Compound, Space group, Case, Theory, Remark, Result, expt.
cubic LaTiO3, -, -, r2SCAN+rVV10, -, mean atomic volume 12.1 Å3/atom, volume 12.05 Å³/atom (diffraction)
MoNb2CN2, P3m1, -, PET-OMAD-S (machine-learned potential), -, formation energy from the elements -0.73 eV/atom, -
Co3Pt2Ni3, P-4m2, -, SevenNet-l3i5 (machine-learned potential), -, lowest optical phonon frequency at Γ (imaginary shown as negative) 91.62 cm^-1, -
YB6, No. 221, -, DFT (PBEsol), -, density 3.773 g cm⁻³; average nearest-neighbour interatomic distance 1.816 angstrom; lattice constant a 4.075 angstrom; average distance from the Y site to its 24 nearest neighbors 2.993 angstrom, "density 3.72 g/cm³ (cubic, theoretical density), a = 4.102 Å (CaB6 type, polycrystal, prepared by borothermal method)"
TaNbC2, P4/mmm, -, DFT-LDA, doubtful, density of states N(E) averaged over approximately E_F ± 0.2 eV 0.333 states/eV per atom, -
GaAsP2, -, "2D sheet, uniaxial strain ε_xx = -0.75%, x ∥ shortest lattice vector", DFT (PBE), doubtful, valence band maximum below the vacuum level 5.44 eV, -
Si4CSn3, Pm, -, r2SCAN meta-GGA, -, distance from silicon to the closest atom in its first coordination shell 1.905 angstrom; longest Si bond length in the first coordination shell 2.714 angstrom, -
La3Tl, No. 221, "(001) in-plane biaxial strain of +2.4%, no out-of-plane cell relaxation", CHGNet 0.3.0 (machine-learned potential), -, E_strain 8.268 meV atom⁻¹; direction-averaged in-plane stress σ_ip (positive for tension) 1.401 GPa, -